Calculated properties

Q: What does HSE give for HfN<sub>2</sub>Zn (I4<sub>1</sub>/amd)?
A: The calculated band gap E<sub>g</sub> is 2.10 eV.

Q: What does r²SCAN give for Al2NbVO8 (Pmma) (+2.4% biaxial strain in the (001) plane)?
A: The calculated band gap E<sub>g</sub> is 3.23 eV.

Q: What does DSH give for BaNb<sub>4</sub>O<sub>12</sub>Sr (P2/m) ((100) in-plane biaxial strain of +2.4%)?
A: The calculated band gap E<sub>g</sub> is 4.74 eV.
When unstrained Sr0.5Ba0.5Nb2O6 (tetragonal tungsten bronze, P4bm) is measured, the band gap is 3.26 eV (ceramic, spectroscopic ellipsometry).

Q: What does HSE give for BiN<sub>3</sub>W (R3c)?
A: The calculated band gap E<sub>g</sub> is 1.90 eV.

Task: estimate the rev-vdW-DF2 result for Ru<sub>3</sub>W (Pm-3m).
Answer: calculated band gap E<sub>g</sub> 0.00 eV

Q: What does r²SCAN give for a sheet of HfSe<sub>6</sub>Sn<sub>2</sub>?
A: The calculated band gap E<sub>g</sub> is 0.66 eV.

Q: What does PBEsol+DMFT give for BiVSe4 (C2/m)?
A: The calculated band gap E<sub>g</sub> is 0.00 eV.

Task: estimate the GGA-PBEsol result for Sr2FeNbO6 (C2/m) (-1.2% uniaxial strain along [010]) (remark: not the ground state).
Answer: calculated band gap E<sub>g</sub> 0.00 eV
In the lab, unstrained Sr2FeNbO6 (cubic double perovskite, Fm-3m) shows a band gap of 2.06 eV.

Q: What does HSE06+D3 give for C<sub>6</sub>H<sub>4</sub>F<sub>8</sub>N<sub>2</sub>O<sub>6</sub> (P-1) (under biaxial strain of +1.6% in the (100) plane, other dimensions fixed)?
A: The calculated band gap E<sub>g</sub> is 6.37 eV.

Task: estimate the HSE result for Cu4Al2InBS8 (C2) (+1% biaxial strain in the (001) plane).
Answer: calculated band gap E<sub>g</sub> 2.63 eV

Q: What does HSE06@PBE give for MgO<sub>4</sub>Zn<sub>3</sub> (Pm) (under uniaxial strain of -0.75% in the [001] direction)?
A: The calculated band gap E<sub>g</sub> is 3.14 eV.
In experiments on MgO4Zn3 (alloy, P63mc), the band gap is 3.83 eV (film, optical absorption).

Q: What does SCAN give for Ba<sub>2</sub>O<sub>7</sub>Sn<sub>2</sub>Sr (I4/mmm) (external pressure of 10 GPa)?
A: The calculated band gap E<sub>g</sub> is 3.51 eV.